Calculated properties

Compound; Symmetry; Case; Theory; Remark; Result; lab value
oxygen; C2/m; -; r2SCAN+D4; -; "density 1.81 g/cm³; energy above competing phases -66 meV/atom"; O2 (solid, Pm-3n): density = 1370 kg/m³ (54.36 K, at the triple point)
RuTiPbNaO6; F-43m; -; r2SCAN+rVV10; -; volume 11.6 Å³ per atom; -
CaZr3Se6Cl2; R-3m; -; HSE06; -; calculated band gap 1.22 eV; -
KSrAs; P4/nmm; -; DD-r2SCANH with spin-orbit coupling; -; excess of the least direct gap over the band gap by DD-r2SCANH 0.11 eV; -
Co2TeSe3; Pc; -; r²SCAN; -; volume 18.6 Å³ per atom; -
lithium bismuth telluride (LiBiTe2); R-3m; -; HSE06; -; calculated least direct gap 1.60 eV; -
MnFe2O4; I212121; -; r2SCAN+U; -; formation energy -1.77 eV per atom; MnFe2O4 (Fd-3m): formation enthalpy = -1230 kJ/mol (298 K, thermochemical tables)
potassium zinc manganese fluoride (K2ZnMnF6); Fm-3m; -; r²SCAN; -; "density 3.73 g/cm³; energy above competing phases 1 meV/atom; cohesive energy 4.08 eV/atom"; -
intermetallic EuPt2In; P6_3/mmc; -; GGA-PBE; -; "largest atomic moment 6.57 μB; magnetisation 0.00 T; size of the spin polarisation at Fermi level 0.0 %; lead of parallel spins over the best other order -4 meV per magnetic atom"; -
intermetallic LiZrIrSn; F-43m; -; mBJ; -; calculated excess of the least direct gap over the band gap in mBJ 0.48 eV; -
niobium vanadium oxide (NbV3O6); P2_1; -; r2SCAN+U; -; magnetic moment 0.00 μB per atom; -
thallium zinc platinum sulfide (Tl2Zn2Pt3S6); R-3m; -; r2SCAN+rVV10; -; magnetic moment 0.00 μB per atom; -
cesium magnesium hexacyanoferrate(II); Fm-3m; NSP calculation; r2SCAN+rVV10; -; formation energy -0.43 eV per atom; -
intermetallic LiTiRuGa; F-43m; -; r²SCAN; the magnetic order is undecided; magnetic moment 0.14 μB per atom; -
sodium iron zirconium fluoride (NaFeZr2F11); C2/m; -; r2SCAN+U; -; "spin polarisation of a current along its best direction 0.0 %; largest altermagnetic splitting 0.00 eV; mean altermagnetic splitting 0.000 eV"; -
ZnGeN2; P-42c; species: H2O, start: crystal; r²SCAN; the crystal is unstable; energy given off on taking up H2O 0.94 eV per molecule; -